| Crystal | Space group | Functional | Result | experiment |
|---|---|---|---|---|
| tetragonal SrTa2O6 (strontium metatantalate) | P4/mmm, no. 123 | MACE-MPA-0 (machine-learned potential) | average volume per atom 14.1 Å^3/atom | SrTa2O6 (Pnma): volume 13.12 Å³/atom (diffraction) |
| Sn2C | Fm-3m | DFT-r2SCAN | volumetric mass density 6.587 g/cc; mean nearest-neighbour distance 2.733 angstrom; unit-cell edge length a 6.312 angstrom; ⟨d⟩ from the Sn site to its 4 NNs 2.733 angstrom | - |